Computed values

tetragonal Zr₂Ni₂Sn intermetallic (#127) by RPBE (remark: the lattice has imaginary phonons at 295 K in one or more functionals) => a-axis length 7.1816 Å, lattice parameter c 3.448 Å; vs experiment: a = 7.066, c = 3.414 Å (diffraction)
wurtzite AlN with 33.3% Y on the cation sublattice, (0001) epitaxial film, -2% biaxial strain, alloy modeled by one Al₃₂Y₁₆N₄₈ SQS by r2SCAN+rVV10 (remark: not checked against measurements) => a-axis lattice parameter 3.279 Å, lattice constant c 5.280 Å
w-Al₀.₇₅Sc₀.₂₅N:(Zn,O) with Zn substituting 8.33% of cations and O substituting 8.33% of anions, σ = 0, single SQS configuration, Al₃₂Sc₁₂Zn₄N₄₄O₄ by DFT-HSE06 (remark: not checked against measurements) => a-axis lattice parameter 3.230 Å, lattice constant c 5.016 Å
wurtzite GaN with Zn on 33.3% of the cation sites and Ta on 16.7% of the cation sites, stress-free, one quasi-random Ga24Zn16Ta8N48 cell by r2SCAN+rVV10 (remark: not checked against measurements) => a-axis lattice parameter 3.259 Å, lattice constant c 5.206 Å
zinc- and silicon-codoped wurtzite Al₀.₆₇Sc₀.₃₃N, with 4.17% and 4.17% of cation sites occupied, respectively, σ = 0, single SQS configuration, Al₂₈Sc₁₆Si₂Zn₂N₄₈ by DFT-r2SCAN (remark: not checked against measurements) => a-axis lattice parameter 3.259 Å, lattice constant c 5.031 Å
B2 ScPt (Pm-3m) by DFT-r2SCAN (remark: the lattice has imaginary phonons at 295 K in one or more functionals) => a-axis length 3.284 Å; vs experiment: a = 3.268 Å (CsCl type)
yttrium-doped Al₀.₇₅Sc₀.₂₅N, hexagonal BN-like polymorph with planarity enforced, 8.33% cation-site doping, epitaxially strained to the (0001) plane of the wurtzite phase at 0% biaxial strain, single Al₃₂Sc₁₂Y₄N₄₈ SQS by DFT-r2SCAN (remark: not checked against measurements) => a-axis lattice parameter 3.287 Å, lattice constant c 4.588 Å
Y-substituted polar orthorhombic Hf₀.₅Zr₀.₅O₂ with Y on 6.25% of cation sites and 1.56% of the O sites vacant to compensate it, σ = 0, single SQS configuration, Hf₁₅Zr₁₅Y₂O₆₃ by DFT (LDA) => a-axis lattice parameter 5.207 Å, cell length b 5.012 Å, lattice constant c 5.042 Å
wurtzite ZnO with La on 8.33% of the cation sites and compensating vacancies on 4.17% of the cation sites, stress-free, one quasi-random Zn42La4O48 cell by r2SCAN+rVV10 (remark: not checked against measurements) => a-axis lattice parameter 3.243 Å, lattice constant c 5.290 Å
lutetium-doped AlN, hexagonal BN-like polymorph with planarity enforced, 33.3% cation-site doping, epitaxially strained to the (0001) plane of the wurtzite phase at -1% biaxial strain, single Al₃₂Lu₁₆N₄₈ SQS by DFT-PBEsol (remark: not checked against measurements) => a-axis lattice parameter 3.284 Å, lattice constant c 4.727 Å
NaNbO₃ in its perovskite form, fully relaxed, R3c, pseudocubic setting, a ≤ b ≤ c by DFT-PBEsol (remark: functionals give different space groups) => cell length a 3.909 Å, unit-cell dimension b 3.910 Å, lattice parameter c 3.910 Å, cell volume per formula unit 59.74 Å^3
Sc-doped zinc-blende GaN (33.3% of cations replaced), σ = 0, single SQS configuration, Ga₃₂Sc₁₆N₄₈ by DFT-PBEsol => a-axis lattice parameter 4.614 Å
180° domain wall on the (11-20) plane in wurtzite Al₀.₈₃₃Ga₀.₁₆₇N, armchair IDB, one randomly generated alloy supercell, N = 240 sites by r2SCAN+rVV10 => a-axis lattice parameter (single domain) 3.115 Å, lattice parameter c of a single domain 5.012 Å
cubic Ir (#225) by DFT-r2SCAN => a-axis length 3.843 Å
rutile TiO2 with 1 Al for Ti and 1 F for O in 8 formula units, lowest arrangement found, (101) film clamped to the lattice of MoO2, space group P1, the ideal rutile cell's axes by r2SCAN+rVV10 (remark: not checked against measurements; for one orientation of the dopants) => cell length a 4.633 Å, unit-cell dimension b 4.848 Å, lattice parameter c 2.907 Å, cell volume per formula unit 32.60 Å^3, maximum absolute deviation of the lattice angles α, β, γ from 90° 2.8 deg
charge-compensated Ta-doped polar orthorhombic HfO₂ (Pca2_1) with Ta on 12.5% and vacancies on 3.12% of the cation sites, σ = 0, single SQS configuration, Hf₂₇Ta₄O₆₄ by DFT-PBEsol (remark: not checked against measurements) => a-axis lattice parameter 5.213 Å, cell length b 4.994 Å, lattice constant c 5.033 Å
Gd,Ti-codoped polar orthorhombic (Pca2_1) Hf₀.₅Zr₀.₅O₂ with Gd on 12.5% and Ti on 6.25% of the cation sites and compensating vacancies on 3.12% of the O sites, σ = 0, single SQS configuration, Hf₁₃Zr₁₃Gd₄Ti₂O₆₂ by DFT (LDA) (remark: not checked against measurements; the polar phase is strongly distorted) => a-axis lattice parameter 5.165 Å, cell length b 5.053 Å, lattice constant c 5.055 Å
wz-AlN with La on 8.33% of all cation sites, added plane by plane to adjacent (0001) layers, fully relaxed Al₄₄La₄N₄₈ supercell by DFT-r2SCAN (remark: not checked against measurements) => a-axis lattice parameter 3.174 Å, lattice constant c 5.111 Å
polar orthorhombic (Pca21) Hf0.25Zr0.75O2 with Y on 12.5% of the cation sites and compensating vacancies on 3.12% of the O sites, stress-free, one quasi-random Zr21Hf7Y4O62 cell by DFT (LDA) (remark: not checked against measurements; a more distorted form of the stress-free polar phase is lower) => a-axis lattice parameter 5.195 Å, cell length b 5.061 Å, lattice constant c 5.076 Å
wurtzite AlN with Zn on 16.7% of the cation sites and Ti on 16.7% of the cation sites, (0001) film at +3% biaxial strain, one quasi-random Al32Zn8Ti8N48 cell by r2SCAN+rVV10 (remark: not checked against measurements) => a-axis lattice parameter 3.259 Å, lattice constant c 4.890 Å
B1-phase GaN with Sc occupying 37.5% of cation sites, σ = 0, single SQS configuration, Ga₃₀Sc₁₈N₄₈ by DFT (LDA) => a-axis lattice parameter 4.288 Å
zb-AlN supercell whose cation sublattice is 4.17% beryllium and whose anion sublattice is 4.17% oxygen, σ = 0, single SQS configuration, Al₄₆Be₂N₄₆O₂ by r2SCAN+rVV10 (remark: not checked against measurements) => a-axis lattice parameter 4.352 Å
(Zn, W) co-doped anatase TiO₂ (1 Zn_Ti + 1 W_Ti in 8 f.u.), most stable ordering identified (P-42m), optimized at zero stress, undistorted anatase axes labeled so that a ≤ b by DFT-PBEsol (remark: not checked against measurements) => cell length a 3.774 Å, unit-cell dimension b 3.774 Å, lattice parameter c 9.746 Å, cell volume per formula unit 34.71 Å^3
Sr-substituted polar orthorhombic Hf₀.₅Zr₀.₅O₂ with Sr on 6.25% of cation sites and 3.12% of the O sites vacant to compensate it, (001) epitaxial film, 0% biaxial strain, alloy modeled by one Hf₁₅Zr₁₅Sr₂O₆₂ SQS by DFT (LDA) (remark: not checked against measurements) => a-axis lattice parameter 5.219 Å, cell length b 5.002 Å, lattice constant c 5.063 Å